Calculations on Cs₂Pb₂Cl₃Br₃ (No. 115) (at p = 1 GPa) with DFT-r2SCAN yield an electron band mass of 0.24 m_0.
With DFT-r2SCAN, we obtain for Cr₄CN₃ (No. 221) (at p = 7.5 GPa) (remark: doubtful) a G_VRH of 167.9 GPa, a Hill-averaged Young's modulus of 419.1 GPa, a single-crystal elastic constant C11 of 574.9 GPa, a single-crystal elastic constant C12 of 128.6 GPa, a single-crystal elastic constant C44 of 138.6 GPa and a polycrystalline Poisson's ratio ν (Hill average) of 0.248.
Calculations on an isolated sheet of germanium monoxide (in the unit cell of NiO) with DFT-PBEsol yield an electron affinity of 3.64 eV.
With GLLB-SC, we obtain for NaInGeS₄ (No. 173) an electron band mass of 0.24 m_0.
With DFT-PBEsol, we obtain for Ti₂NbCN₂ (No. 38) a formation energy of -1.46 eV per atom.
With DFT-PBE, we obtain for Sn₂GeSiO₈ (No. 44) (-2.4% biaxial strain parallel to (001)) a cell parameter a of 6.367 Å, a b-axis lattice constant of 6.401 Å, a lattice parameter c of 6.136 Å, a mass density of 6.191 g/cc, a ⟨d_NN⟩ of 1.868 Å and a shortest Si–neighbor distance in the first coordination shell of 1.772 Å.
Calculations on MnFe₂Ni₉ (No. 164) (ε_biax = +1.5% in the (0001) plane, all other strains zero) with WC yield a density of states N(E) averaged over approximately E_F ± 0.4 eV of 0.838 states/eV per atom, a spin polarization near the Fermi level of -35.96 % and a largest single-site spin moment (m_max) of 3.163 μ_B.
Calculations on manganese sulfide (No. 166) with DFT-PBEsol yield an average volume per atom of 15.9 Å^3/atom. When MnS (F-43m) is measured, the volume is 21.95 Å³/atom (diffraction).
With PET-OMat-S (machine-learned potential), we obtain for IrCo₂Si₆ (No. 71) a formation energy of -0.45 eV per atom.
Calculations on HfTi₆C₂N₅ (No. 160) (-1.2% biaxial strain parallel to (0001)) with DFT-PBEsol yield a density of states N(E) averaged over approximately E_F ± 0.4 eV of 0.322 states/eV per atom, a strain energy of 5.140 meV per atom and an average of the two in-plane principal stresses (tension taken as positive) of -6.960 GPa.
With DFT-PBEsol, we obtain for a sheet of PdTa2S3Se3 (+4.8% uniaxial strain in its plane, at right angles to a shortest lattice vector) a work function Φ of 5.47 eV.
With DFT-PBE, we obtain for Li₃Au (No. 225) an average volume per atom of 15.8 Å^3/atom. As measured, it has a volume of 15.64 Å³/atom (diffraction).
Calculations on ordered Zr₀.₅Hf₀.₅Pb (No. 51) with DFT-r2SCAN yield a computed E_g of 0.00 eV.
With DFT-r2SCAN, we obtain for SnPbHf₂O₆ (No. 38) (+2% biaxial strain parallel to (010)) a cell parameter a of 8.330 Å, a b-axis lattice constant of 5.745 Å, a lattice parameter c of 6.062 Å, a mass density of 8.916 g/cc, a ⟨d_NN⟩ of 2.080 Å and a shortest Sn–neighbor distance in the first coordination shell of 2.160 Å.
With DFT-PBEsol, we obtain for LaNi₂Ge₂ (No. 139) a formation energy of -0.73 eV per atom.
With HSEsol, we obtain for In₃Ga₅Te₃Se₅ (No. 156) a computed direct gap E_g,dir of 0.517 eV.
Calculations on ordered Mg₀.₅Zn₀.₅O (No. 115) (ε_biax = +1.5% in the (001) plane, all other strains zero) with DFT-r2SCAN yield a computed E_g of 2.44 eV. In experiments on Mg0.5Zn0.5O (alloy, P63mc), the band gap is 4.5 eV (film).
With PET-OMAD-S (machine-learned potential), we obtain for LuGa₂AlO₆ (No. 8) (+3% biaxial strain parallel to (001)) a strain energy of 16.94 meV per atom and an average of the two in-plane principal stresses (tension taken as positive) of 7.336 GPa.
With MACE-MPA-0 (machine-learned potential), we obtain for ordered Mg₀.₂₅Hg₀.₇₅Te (No. 6) a formation energy of -0.36 eV per atom.
Calculations on IrMn₃N (No. 221) with DFT-PBE (remark: doubtful) yield a density of states N(E) averaged over approximately E_F ± 0.2 eV of 1.330 states/eV per atom.
With PET-OMat-S (machine-learned potential), we obtain for La3ScAg4 (Im-3m) a formation energy of -0.22 eV per atom.
With DFT-r2SCAN, we obtain for HfTaC₂ (No. 12) (atomic ordering with P4/mmm symmetry) a density of states N(E) averaged over approximately E_F ± 0.4 eV of 0.252 states/eV per atom and a ΔE relative to the Cm configuration of 14.00 meV per atom.
Calculations on SnGeSi₄N₈ (No. 6) (+2.4% biaxial strain parallel to (001)) with DFT-PBE yield a harmonic average of the effective mass of holes over crystal directions of 1.229 m_0 and an average of the two in-plane principal stresses (tension taken as positive) of 7.374 GPa.
With PBE+D3(BJ), we obtain for 6H-silicon carbide (remark: doubtful: it includes the strain energy of another functional's geometry) a formation energy of -0.32 eV per atom. Experiment gives SiC (P63mc) a formation enthalpy of -65.2 kJ/mol (6H, 298 K).